* PbSi3C (C2/m, no. 12): DFT-r2SCAN calculated energy gap 0.00 eV
* CaGa2P2 (calcium gallium phosphide) (P63/mmc, no. 194), at 1 GPa: PET-OMAD-S (machine-learned potential) lowest optical phonon frequency at Γ (imaginary shown as negative) 57.56 cm^-1
* Hf3Si3N8 (Pm, no. 6): MACE-MPA-0+D3(BJ) (machine-learned potential) lowest optical phonon frequency at Γ (imaginary shown as negative) 53.99 cm^-1
* TaV3O8 (tantalum vanadium oxide) (Amm2, no. 38), +0.5% uniaxial strain along [010]: DFT-PBEsol first-shell V bond distance (max.) 2.027 angstrom, mean strain normal to the load axis -0.215 %
* Ba2CuTeSe6 (I4/m, no. 87): DFT-PBEsol DOS near EF (about ±0.2 eV) 0.241 states/eV per atom, G_Hill 13.92 GPa, Young's modulus E in the Hill approximation 37.87 GPa, elastic stiffness constant C11 92.32 GPa, elastic stiffness constant C12 68.24 GPa, elastic stiffness constant C13 14.68 GPa
* Au-Cu-In-Sn compound Au4CuIn2Sn (Pmm2, no. 25), at 16 GPa: DFT-r2SCAN a-axis lattice constant 3.085 angstrom, unit cell dimension b 4.365 angstrom, cell parameter along the c axis 10.34 angstrom, calculated density 14.31 g/cm³, nearest-neighbor distance averaged over all atoms 2.682 angstrom, minimum first-shell distance around In 2.562 angstrom
* WMoTe4 (P-6m2), -1.5% biaxial strain in the (0001) plane: rev-vdW-DF2 a-axis lattice constant 3.482 angstrom, cell parameter along the c axis 14.20 angstrom, calculated density 8.803 g/cm³, nearest-neighbor distance averaged over all atoms 2.725 angstrom, minimum first-shell distance around Te 2.722 angstrom, first-shell Te bond distance (max.) 2.728 angstrom
* Al-Au compound Al2Au (I4/mcm, no. 140): PET-OMAD-S (machine-learned potential) volume 17.1 Å^3/atom; vs measured: Al2Au (Fm-3m): volume = 18.00 Å³/atom (diffraction)
* Ba2SO (P4/mmm, no. 123): DFT-PBEsol volume 27.2 Å^3/atom
* B2 PdAl: DFT-r2SCAN volume 14.2 Å^3/atom
* La2Au2GeIn (P3m1, no. 156): DFT-r2SCAN a-axis lattice constant 4.638 angstrom, cell parameter along the c axis 8.135 angstrom, calculated density 9.413 g/cm³, nearest-neighbor distance averaged over all atoms 2.870 angstrom, minimum first-shell distance around Au 2.719 angstrom, first-shell Au bond distance (max.) 2.730 angstrom
* W2V5N7 (tungsten vanadium nitride) (P-6m2, no. 187): SCAN DOS near EF (about ±0.4 eV) 0.333 states/eV per atom